PBE+D3(BJ) gives a 2D sheet of Sn₃S₂Se₄ (#8) (1 ML) a formation energy per atom of -0.3 eV per atom.
HSE06@PBE gives a 2D sheet of tetragonal LaOBiS₂ (1 ML) an ionisation energy of 5.4 eV.
rev-vdW-DF2 predicts that Al₂In₃As₂Sb₃ (#44) (remark: doubtful: it includes the strain energy of another functional's geometry) has a formation energy per atom of -0.2 eV per atom.
DFT-LDA gives a substitutional Ga impurity at the Cd site (Ga_Cd) (next to 1 S and 3 Se) in Cd₂SSe (#156) (1 in every 18 substituted) (remark: doubtful: it includes the strain energy of another functional's geometry) a substitution energy of 0.6 eV.
PET-MAD-S 1.6 (machine-learned potential) gives a neutral Se-on-W antisite (site 1 of 3) in NbW3Se8 (Pmm2) (24-atom cell, from the pure elements) (remark: doubtful: it includes the strain energy of another functional's geometry) a formation energy E_f of 4.8 eV.
WC predicts that the magnesium zinc oxide MgZnO₂ (#156) has a calculated smallest direct gap of 1.705 eV. Experimentally, MgZnO2 (alloy, P63mc) has a band gap of 4.5 eV (film).
PET-MAD-S 1.6 (machine-learned potential) gives a substitutional Hg impurity at the In site (Hg_In) (site 1 of 2) in indium gallium aluminum arsenide In₂Ga₂AlAs₅ (#8) (1 in every 6 substituted) a substitution energy of 1.3 eV.
DFT (PBE) gives β-FeB (001) (#62) (4.0-Å-thick slab) a magnetic moment of 1.0 Bohr magnetons per atom.
PET-OMAD-S (machine-learned potential) predicts that Ga₂Tl₂SeTe₂S (#6) (remark: doubtful: the cell and its end members may not have kept one structure) has an alloy formation enthalpy from the Pma2 parent compounds Tl₂Ga₂SeTe₃ and Tl₂Ga₂SeS₃ of 11.49 meV/atom.
rev-vdW-DF2 gives 2H-WS₂ (#194) a unit cell dimension a of 3.172 Å, a unit-cell parameter c of 12.40 Å, a theoretical density of 7.620 g/cm^3, a mean nearest-neighbour (NN) spacing of 2.417 Å and a mean layer spacing of 6.203 Å. In the lab, WS2 (P63/mmc) shows a = 3.154 Å (2H) and a density of 7.7325 g/cm³ (tungstenite, X-ray).
HSE06 hybrid DFT predicts that Pb₄TeSe₃ (#221) has a calculated widest band gap in the vicinity of the Fermi level of 0.553 eV and a calculated gap between the highest occupied and lowest unoccupied levels of 0.553 eV.
DFT-LDA predicts that Tl substituting for Hg in MgHgS2 (R3m) (under +1.5% of biaxial strain in the (0001) plane ({111} on the underlying cubic axes), 1 in 7) (remark: doubtful: it includes the strain energy of another functional's geometry) has a substitution energy of 0.6 eV.
DFT (PBE) gives the (11-20) surface of AgCrSe2 (R3m) (5.6 Å film) a largest local magnetic moment (spin contribution) of 2.948 μB.
DFT (PBEsol) gives a substitutional O impurity at the C site (O_C) in Hf₅C₂N₃ (#12) (1 in every 6 substituted) a mean density of states in a window of roughly ±0.4 eV centred on E_F of 0.245 states/eV per atom.
CHGNet 0.3.0 (machine-learned potential) gives the (100) face of platinum germanide PtGe₂ (#58) (14.6-Å-thick slab) a surface energy γ of 0.8 J/m².
DFT (PBE) gives the hafnium titanium silicide HfTiSi₂ (#26) a unit cell dimension a of 3.719 Å, a cell length b of 5.142 Å, a unit-cell parameter c of 6.749 Å, a theoretical density of 7.270 g/cm^3, a mean nearest-neighbour (NN) spacing of 2.538 Å and a shortest interatomic distance of 2.433 Å.
DFT (PBE) predicts that CoIrGeSi (#4) has a formation energy per atom of -0.3 eV per atom.
DFT (PBE) gives Te (0001) (#152) (4.0-Å-thick slab) (remark: doubtful: it includes the strain energy of another functional's geometry) a surface energy γ of 0.3 J/m².
DFT-LDA predicts that the (110) face of Al₂MnCu intermetallic (#123) (4.0-Å-thick slab) has a mean density of states in a window of roughly ±0.2 eV centred on E_F of 0.570 states/eV per atom, a near-E_F spin polarization of -42.81 % and a largest local magnetic moment (spin contribution) of 3.389 μB.
PET-OMAD-S (machine-learned potential) gives the neutral Pt vacancy (V_Pt) in zirconium platinum germanide ZrPtGe₂ (#31) (pure-element reservoirs, 32-atom supercell) a formation energy E_f of 1.7 eV.
DFT-LDA gives neutral antisite Se on the S sublattice (Se_S) in ZnHgSSe (#160) (pure-element reservoirs, 28-atom supercell) (remark: doubtful: it includes the strain energy of another functional's geometry) a formation energy E_f of 0.2 eV.
DFT (PBEsol) gives the (010) face of potassium sodium chloride K₃Na₂Cl₅ (#71) (6.1-Å-thick slab) an electron affinity χ of 1.4 eV.
DFT (PBEsol) gives the barium zirconium lead oxide Ba₂ZrPbO₆ (#225) a V/N of 15 A^3/atom.
DFT (PBE) predicts that cubic InN (110) (10.6-Å-thick slab) has an ionisation energy of 5.2 eV.
DFT (PBEsol) predicts that TaNbC2 (P4/mmm) has a min. optical phonon freq. at Γ (imag. as negative) of 181.1 cm⁻¹.
r2SCAN+D3(BJ) gives In₂TeSe (#12) a V/N of 30 A^3/atom.
r2SCAN meta-GGA gives GeCSi₄ (110) (#2) (13.8-Å-thick slab) a surface energy γ of 2.1 J/m².
PBEsol+D3 predicts that a sheet of In3Sb3SeS2Te6 (remark: doubtful: it includes the strain energy of another functional's geometry) has an alloy formation energy referenced to the corresponding InSbSeTe₂ and InSbSTe₂ sheets of -0.484 meV/atom.
PET-OMat-S+D3(BJ) (machine-learned potential) predicts that the (100) face of cadmium mercury telluride CdHgTe₂ (#31) (6.9-Å-thick slab) has a surface energy γ of 0.3 J/m².
PET-OMat-S (machine-learned potential) gives Ta substituting for Nb in A15 Nb3Pt (Pm-3n) (1 in 24) a substitution energy of 0.0 eV.
PBE0 predicts that a substitutional N impurity at the O site (N_O) (3-fold site) in indium aluminum oxide InAl₃O₆ (#146) (16.7% N substitution) has a calculated gap between the highest occupied and lowest unoccupied levels of 3.259 eV, a total spin magnetic moment of the cell of 1 μB and a largest local magnetic moment (spin contribution) of 0.560 μB.
DFT (PBE) predicts that a (001)-oriented slab of ZrGeO₄ (t ≈ 11 Å, outermost O atoms replaced with S) has an ionisation energy of 6.0 eV.